Computed values

| formula | space group | system | method | remark | result | expt. |
|---|---|---|---|---|---|---|
| MgZn | #194 | neutral Mg vacancy (VMg) (6-fold site), 36-atom cell, Zn-rich growth conditions | MACE-MPA-0 (machine-learned potential) | - | energy of formation 0.24 eV | - |
| Pt$_{4}$TeS$_{3}$Se$_{4}$ | #143 | neutral Pt on the Se site (PtSe) (site 2 of 2), calculated in a cell of 36 atoms | DFT (PBEsol) | - | average outward breathing displacement of the defect's nearest neighbours -0.069 Å; largest host-atom relaxation distance 0.183 Å | - |
| Cu$_{2}$Sb | #129 | neutral Cu vacancy (VCu) (9-fold site), 24-atom cell, Sb-rich growth conditions | DFT (r2SCAN) | doubtful: it includes the strain energy of another functional's geometry | energy of formation 0.20 eV | - |
| CaF2-type NiSi$_{2}$ | - | - | DFT (r2SCAN) | - | near-Fermi-level density of states (DOS, window half-width ≈ 0.2 eV) 0.271 states/eV per atom; mean Fermi speed 6.651 10⁵ m/s | - |
| alumotantite (AlTaO$_{4}$) | - | - | DFT (r2SCAN) | - | average volume per atom 10.0 Å3/atom | volume = 10.06 Å³/atom (diffraction) |
| ZrTaC$_{2}$ | #123 | (110)-oriented surface, 6.9 Å thick layer | DFT (LDA) | - | WF 3.53 eV | - |
| zinc-blende MgSe | - | - | MACE-MPA-0 (machine-learned potential) | - | average volume per atom 27.1 Å3/atom | - |
| ZnPTe$_{3}$ | #12 | two-dimensional structure, 2-layer | PBE+D3(BJ) | - | average nearest-neighbor distance 2.491 Å; out-of-plane distance between the outermost atoms 10.58 Å; average interlayer spacing 6.980 Å | - |